## SrSb4O6Br2 in I4/mmm
r2SCAN+D3(BJ) results
electron band mass: 0.34 mₑ

## hcp Au in P63/mmc
GGA-PBEsol results
V/N: 17 A^3/atom
expt.: volume = 17.77 Å³/atom (diffraction)

## Sb2Te3 in I41md
v2-sregTM results
D(E) averaged from about 0.2 eV below to about 0.2 eV above E$_{F}$: 0.142 states/eV per atom

## monoclinic AlGaSb$_{2}$O$_{8}$ in Cm, monoclinic
GGA-PBEsol results
remark: doubtful
hole conductivity effective mass (directional harmonic mean): 5.250 mₑ

## hexagonal ordered Mo$_{0.5}$W$_{0.5}$N$_{2}$ in P$\bar{6}$m2, hexagonal
HSE results
theoretical band-gap energy: 1.3 eV

## trigonal HfZr$_{2}$Se$_{6}$ (hafnium zirconium selenide) in P$\bar{3}$1c, trigonal, -1% (0001) biaxial strain
HLE17 results
hole conductivity effective mass (directional harmonic mean): 0.311 mₑ

## CaCo2O3 in Cmmm
MACE-MPA-0 (machine-learned potential) results
V/N: 13 A^3/atom

## cubic MgLuCu$_{2}$ intermetallic in Fm$\bar{3}$m, cubic
r²SCAN results
formation energy from the elements: -0.2 eV atom⁻¹

## α-rhombohedral B, +0.8% (11$\bar{2}$0) biaxial strain
r²SCAN results
hole conductivity effective mass (directional harmonic mean): 0.278 mₑ
elastic strain energy: 1.531 meV atom⁻¹
average in-plane stress (σ$_{xx}$ + σ$_{yy}$)/2 (tensile > 0): 4.399 GPa
expt.: unstrained B (β-rhombohedral, R-3m): hole mass = 1.8 m_e

## CF5NS2 in P-1
PET-MAD-S 1.6+D3(BJ) (machine-learned potential) results
formation energy from the elements: -1.1 eV atom⁻¹

## hexagonal Zn$_{2}$WMoN$_{4}$ (zinc tungsten molybdenum nitride) in P$\bar{6}$m2, hexagonal
SevenNet-0 (machine-learned potential) results
c$_{44}$: 67.84 GPa
ν (Hill average): 0.377
speed of sound (longitudinal, polycrystalline): 6.822 km/s
S-wave velocity of the polycrystalline material: 3.029 km/s
θ$_{D}$ from elastic constants: 477.5 K

## monoclinic Ni$_{4}$Co$_{2}$AuIn$_{3}$ intermetallic in Pm, monoclinic, -0.75% (001) biaxial strain
SevenNet-l3i5 (machine-learned potential) results
elastic strain energy: 0.701 meV atom⁻¹
average in-plane stress (σ$_{xx}$ + σ$_{yy}$)/2 (tensile > 0): -0.954 GPa

## monoclinic HfZr$_{5}$C$_{3}$N$_{3}$ in Cm, monoclinic, -2.4% (001) biaxial strain
GGA-PBEsol results
D(E) averaged from about 0.4 eV below to about 0.4 eV above E$_{F}$: 0.300 states/eV per atom
elastic strain energy: 23.66 meV atom⁻¹
average in-plane stress (σ$_{xx}$ + σ$_{yy}$)/2 (tensile > 0): -13.40 GPa

## tetragonal Mg$_{2}$CuAlS$_{4}$ (magnesium copper aluminum sulfide) in I$\bar{4}$2m, tetragonal, in the Mg$_{2}$CuAlSe$_{4}$ lattice
GGA-PBEsol results
theoretical band-gap energy: 1.3 eV

## Ta4Ru2NiAl9 in P4mm
r²SCAN results
calculated density: 8.426 g/cm^3
mean nearest-neighbor separation: 2.720 Å
lattice parameter along the a axis: 3.902 Å
lattice parameter c: 15.89 Å
average distance from the Ta site to its 12 nearest neighbors: 2.778 Å

## hexagonal ordered Ta$_{0.5}$Nb$_{0.5}$C in P$\bar{6}$m2, hexagonal, P = 20 GPa
LDA results
D(E) averaged from about 0.2 eV below to about 0.2 eV above E$_{F}$: 0.388 states/eV per atom
average electron speed at the Fermi level: 4.652 10⁵ m/s